{"compound": "SnGe2S3", "space_group": "I4/mmm, no. 139", "method": "PBEsol", "remark": "without LO-TO splitting", "highest zone-center phonon frequency [cm⁻¹]": 224}
{"compound": "TaWSe2S2", "space_group": "P3m1, no. 156", "method": "PBE+D3(BJ)", "density [g/cm³]": 8.399, "mean distance to the nearest neighbour [Å]": 2.479, "lattice constant a [Å]": 3.290, "lattice constant c [Å]": 12.38, "mean distance from the Ta site to its 6 nearest neighbours [Å]": 2.515}
{"compound": "MoC", "space_group": "P63/mmc, no. 194", "system": "at the lattice parameters of MoN", "method": "PBE", "density of states within about 0.2 eV of the Fermi level [states/eV per atom]": 0.368, "mean Fermi velocity [10⁵ m/s]": 3.914}
{"compound": "In4PAs3", "space_group": "P-43m", "method": "rSCAN", "volume [Å³ per atom]": 27.6}
{"compound": "sulvanite-type Cu3TaTe4", "method": "PBEsol", "density [g/cm³]": 7.267, "mean distance to the nearest neighbour [Å]": 2.587, "lattice constant a [Å]": 5.863, "mean distance from the Te site to its 4 nearest neighbours [Å]": 2.596, "measured": "a = 5.928 Å (powder, X-ray diffraction)"}
{"compound": "KFe2BiAs", "space_group": "I4mm, no. 107", "system": "+0.75% equibiaxial strain in (100)", "method": "PBEsol", "density of states within about 0.2 eV of the Fermi level [states/eV per atom]": 0.511, "spin polarisation near the Fermi level [%]": 18.20, "largest spin moment on one atom [μB]": 1.906, "energy relative to the unstrained cell [meV/atom]": -0.282, "mean in-plane stress, positive in tension [GPa]": -0.371}
{"compound": "KMgMnF6", "space_group": "Imma, no. 74", "method": "PBE+U", "volume [Å³ per atom]": 15.5}
{"compound": "w-BN", "system": "+0.8% equibiaxial strain in (10-10)", "method": "PBEsol", "lattice constant c [Å]": 4.239, "density [g/cm³]": 3.451, "mean distance to the nearest neighbour [Å]": 1.561, "shortest distance from B to its first shell of neighbours [Å]": 1.561, "longest distance from B to its first shell of neighbours [Å]": 1.588, "strain normal to the (10-10) plane [%]": -0.169, "measured": "unstrained BN (hexagonal, P63mc): c = 6.661 Å; unstrained BN (wurtzite, P63mc): density 3.48 g/cm³ (300 K)"}
{"compound": "SiPb", "space_group": "I-4m2, no. 119", "method": "SevenNet-l3i5 (machine-learned potential)", "formation energy [eV per atom]": 0.62}
{"compound": "W2MoS3Se3", "system": "free-standing 2D crystal, in-plane εxx = εyy = +1%", "method": "PBE0@PBE", "computed band gap [eV]": 2.74}
{"compound": "rock-salt CdTe", "space_group": "Fm-3m", "system": "-0.5% biaxial strain in the (001) plane", "method": "LDA", "computed band gap [eV]": 0.00, "measured": "unstrained CdTe (cubic, F-43m): band gap 1.45 eV"}
{"compound": "CaHBr", "space_group": "P4/nmm, no. 129", "method": "revPBE+D3(BJ)", "remark": "doubtful: it relaxed to a cell whose proportions differ from the given one's by over 8%", "volume [Å³ per atom]": 18.3, "measured": "volume 19.62 Å³/atom (diffraction)"}
{"compound": "wurtzite ZnO", "system": "ε_[11-20] = +0.75%, uniaxial", "method": "PBEsol", "lattice constant a [Å]": 3.228, "lattice constant c [Å]": 5.204, "density [g/cm³]": 5.726, "mean distance to the nearest neighbour [Å]": 1.970, "shortest distance from O to its first shell of neighbours [Å]": 1.970, "longest distance from O to its first shell of neighbours [Å]": 1.977, "measured": "unstrained ZnO (zincite, P63mc): a = 3.25, c = 5.19 Å, density 5.68 g/cm³ (from specific gravity)"}
{"compound": "CaIn2Si2", "space_group": "P4mm, no. 99", "system": "+1% equibiaxial strain in (001)", "method": "PBEsol", "lattice constant a [Å]": 4.393, "lattice constant c [Å]": 7.107, "density [g/cm³]": 3.946, "mean distance to the nearest neighbour [Å]": 2.780, "shortest distance from Si to its first shell of neighbours [Å]": 2.692, "longest distance from Si to its first shell of neighbours [Å]": 3.195}
{"compound": "Au2SrSnO4", "space_group": "P-3m1, no. 164", "method": "LDA", "formation energy [eV per atom]": -1.24}
{"compound": "Pb4S3Se", "space_group": "Pm", "method": "PET-OMAD-S (machine-learned potential)", "remark": "doubtful", "lowest optical phonon at the zone centre (negative if imaginary) [cm⁻¹]": 27.22}
{"compound": "Ta3MoC4", "space_group": "Pm-3m, no. 221", "method": "AM05", "volume [Å³ per atom]": 10.7}
{"compound": "Fe7Ru", "space_group": "P-6m2, no. 187", "method": "PBEsol", "volume [Å³ per atom]": 10.3}
{"compound": "ScGaN2", "space_group": "P3m1", "system": "+1.5% biaxial strain in the (11-20) plane", "method": "WC", "mean electron effective mass [electron masses]": 0.21}
{"compound": "body-centered cubic W", "method": "EAM (force field)", "volume [Å³ per atom]": 15.9, "measured": "volume 15.85 Å³/atom (diffraction)"}
{"compound": "Ta2GaAl", "space_group": "Pmmm, no. 47", "system": "-2.25% equibiaxial strain in (001)", "method": "PBE", "density of states within about 0.2 eV of the Fermi level [states/eV per atom]": 0.400, "mean Fermi velocity [10⁵ m/s]": 5.772}
{"compound": "IrPdSi2", "space_group": "Pmn21", "method": "LDA", "density of states within about 0.2 eV of the Fermi level [states/eV per atom]": 0.192}
{"compound": "BiGe2SbS5", "system": "sheet, +2.25% biaxial strain in its plane", "method": "PBEsol", "energy relative to the unstrained cell [meV/atom]": 7.664, "mean in-plane stress, positive in tension [N/m]": 3.712}
{"compound": "NaYF4", "space_group": "R-3m", "method": "PBE", "formation energy [eV per atom]": -3.66, "measured": "NaYF4 (alloy, P-6): formation enthalpy -2311 kJ/mol (298 K, oxide melt solution calorimetry)"}